Calculated properties

GW (G0W0 from PBE) gives ScInN2 (space group P3m1) (+1.5% biaxial strain in the (0001) plane, other dimensions held) a calculated energy band gap of 1.99 eV.
HSE06 hybrid DFT gives PbTi2SnO6 (space group P4/mmm) (at a pressure of 1.5 GPa) a calculated energy band gap of 2.25 eV.
PBE+D3 gives Ba3N (space group P63/mcm) (+1% uniaxial strain along [0001]) a calculated energy band gap of 0.00 eV. As measured, unstrained Ba3N (P63/mcm) has a band gap of 0 eV (metallic, no gap).
GW (G0W0 from PBE) gives beta-sodium disulfide (space group P6_3/mmc) a calculated energy band gap of 2.87 eV.
DFT (PBE) predicts that GaAlSb2 (space group C2/m) (-1% biaxial strain in the (001) plane) has a calculated energy band gap of 0.00 eV.
PBE0 predicts that Ce2SnSiO8 (space group I-4m2) (ε_biax = -2% in the (110) plane) has a calculated energy band gap of 3.74 eV.
DFT (PBEsol) gives LuPb2AsO6 (space group P4/mmm) (at a pressure of 5 GPa) a calculated energy band gap of 0.00 eV.
DFT (PBEsol) gives Ti4H5 (space group P-42m) (ε_biax = -1.5% in the (001) plane) a calculated energy band gap of 0.00 eV.
HSE06@PBE gives NaBCl4 (space group Cmcm) a calculated energy band gap of 6.95 eV.
GLLB-SC predicts that GeSi2N4 (space group P2_1/m) has a calculated energy band gap of 5.46 eV.
DFT (PBE) gives TaNbO5 (space group Cm) (ε_biax = -2.25% in the (001) plane) a calculated energy band gap of 3.02 eV.
HSE06 hybrid DFT predicts that ordered W0.5Mo0.5S2 (space group P-6m2) (ε_biax = -2% in the (0001) plane) has a calculated energy band gap of 1.41 eV. Experimentally, unstrained W0.5Mo0.5S2 (alloy, P63/mmc) has a band gap of 1.4 eV (photoluminescence at ambient conditions).
HSE06 hybrid DFT predicts that ordered Cd0.5Hg0.5Te (space group P-4m2) (uniaxial ε_[100] = +2%, ε⊥ = 0) has a calculated energy band gap of 0.47 eV.
GW (G0W0 from LDA) gives Na3Cl2I (space group P-3m1) (ε_biax = +1.6% in the (0001) plane) a calculated energy band gap of 5.12 eV.
GW (G0W0 from PBE) gives MgZnO2 (space group P3m1) (-2% biaxial strain in the (0001) plane) a calculated energy band gap of 3.46 eV. Measurements on MgZnO2 (alloy, P63mc) find a band gap of 4.5 eV (film).
SCAN gives ordered Ga0.5Al0.5N (space group P4/mmm) (ε_biax = -1.6% in the (001) plane) a calculated energy band gap of 1.64 eV.
MS2 gives GaSbSe2Te (space group R3m) a calculated energy band gap of 0.00 eV.
r2SCAN meta-GGA gives spinel Sn3N4 (space group Fd-3m) a calculated energy band gap of 0.93 eV. Experimentally, Sn3N4 (Fd-3m) has a band gap of 1.6 eV (γ, spinel, direct, approximate).
GW (G0W0 from PBE) predicts that W2SSeTe2 (space group P3m1) has a calculated energy band gap of 0.84 eV.
HSE06 hybrid DFT gives Hg4SSeTe2 (space group Pmm2) a calculated energy band gap of 0.00 eV.
DFT (PBE) predicts that CoPdGeSi (space group Pmn2_1) has a calculated energy band gap of 0.00 eV.
HSE06@PBE gives BaSi6N8 (space group Imm2) a calculated energy band gap of 4.59 eV.
DFT (PBEsol) gives a sheet of TiSnSe2S2 a calculated energy band gap of 0.00 eV.
DFT-LDA gives MgAl (space group R-3m) (in the InAl lattice) (remark: doubtful: it relaxed to a cell whose proportions differ from the given one's by over 8%) a calculated energy band gap of 0.00 eV. When unstrained MgAl (phase not stated) is measured, the band gap is 0 eV (metallic, no gap).
GW (G0W0 from PBE) predicts that Zn2SSe (space group P3m1) (+3% biaxial strain in the (0001) plane) has a calculated energy band gap of 2.33 eV.
HSE06 hybrid DFT predicts that cubic barium titanate (+1.6% biaxial strain parallel to (001), zero out-of-plane strain) has a calculated energy band gap of 2.96 eV. Experiment gives unstrained BaTiO3 (Pm-3m) a band gap of 3.41 eV (thermal gap from high-temperature equilibrium conductivity (above 600 C), conductivity minimum vs PO2).
RPBE+D3 gives indium bismuthide (InBi) (space group Pmmn) (-3% biaxial strain parallel to (001), zero out-of-plane strain) a calculated energy band gap of 0.00 eV.
r2SCAN meta-GGA predicts that Sb8Se3Te (space group P3m1) (on the lattice of Bi8Se3Te) has a calculated energy band gap of 0.00 eV.
HSE06@PBE predicts that SnGe3Si2N8 (space group Pm) (ε_biax = +1.2% in the (001) plane) has a calculated energy band gap of 3.61 eV.
DFT (PBEsol) gives HfTi3AlN3 (space group P-3m1) (+1% [0001] uniaxial strain) a calculated energy band gap of 0.00 eV.
DFT-LDA predicts that ScAuCdAl (space group F-43m) has a calculated energy band gap of 0.00 eV.
RPBE gives ZnSiS3 (space group R3c) (+1% uniaxial strain along [0001]) a calculated energy band gap of 0.35 eV.